lithium niobate-type magnesium titanium trioxide
functional: SevenNet-0 (machine-learned potential)
volume per atom: 10.6 Å³/atom
measured: MgTiO3 (R-3): volume 10.25 Å³/atom (diffraction)

potassium tetrafluoroiodate(III) [#140]
functional: PET-MAD-S 1.6 (machine-learned potential)
volume per atom: 19.1 Å³/atom